Computed values

In experiments on Ni2GeO4 (Fd-3m), the ordered moment is 2.2 μB (spinel, for Ni, neutron diffraction). According to PBEsol+SOC, spinel Ni2GeO4 has a largest spin moment on one atom of 1.544 μB and a largest orbital moment on one atom, in size of 0.144 μB.

At the PBEsol level, Sc2MnTiO6 (R3) shows a largest spin moment on one atom of 4.185 μB.

Measurements on MnPd (CuAuI type, P4/mmm) find an ordered moment of 4.4 μB (for Mn, 298 K, neutron diffraction). According to PBEsol+SOC, MnPd (P4/mmm) (remark: not the ground state) has a largest spin moment on one atom of 3.845 μB and a largest orbital moment on one atom, in size of 0.029 μB.

According to AM05, Li2MnSiSe4 (I-42m) (+2.25% biaxial strain in the (001) plane, other dimensions held) has a largest spin moment on one atom of 4.277 μB.

At the N12-SX level, K3NiO2 (P42/mnm) shows a largest spin moment on one atom of 0.862 μB.

At the PBEsol+U level, K6Fe2O5 (Cm) (under uniaxial strain of +1.6% in the [001] direction, other dimensions fixed) shows a largest spin moment on one atom of 3.587 μB.

According to r2SCAN+rVV10, Ca2MnBr6 (R-3) has a largest spin moment on one atom of 4.520 μB.

According to r2SCAN, FeSbO4 (I41md) has a largest spin moment on one atom of 4.015 μB.

In the lab, BiFeO3 (R3c) shows an ordered moment of 4.11 μB (rhombohedrally distorted perovskite, single crystal, for Fe). According to PBEsol+U, rhombohedral BiFeO3 (R3c) has a largest spin moment on one atom of 4.148 μB.

At the r2SCAN level, BaGd2NiO5 (Immm) shows a largest spin moment on one atom of 6.756 μB.

At the AK13 level, Ba6Ni5O15 (R32) (+1% biaxial strain in the (10-10) plane) shows a largest spin moment on one atom of 1.608 μB.

According to PBEsol, InCrBF6 (P1) (spins 120° spiral) has a largest spin moment on one atom of 3.572 μB and an energy relative to the parallel start of 0.174 meV per Cr atom.

At the rVV10 level, C8H12Cl4N4O2V2 (P-1) shows a largest spin moment on one atom of 0.674 μB.

According to BLYP, Ti3NbRu3Co (P4mm) (remark: doubtful: the run may have ended in a false, metastable or unconverged electronic or spin state) has a largest spin moment on one atom of 0.000 μB.

At the HSE06 level, SrV3O8 (P21/m) shows a largest spin moment on one atom of 0.980 μB.

At the AM05 level, LaMnSbO6 (P312) shows a largest spin moment on one atom of 2.574 μB.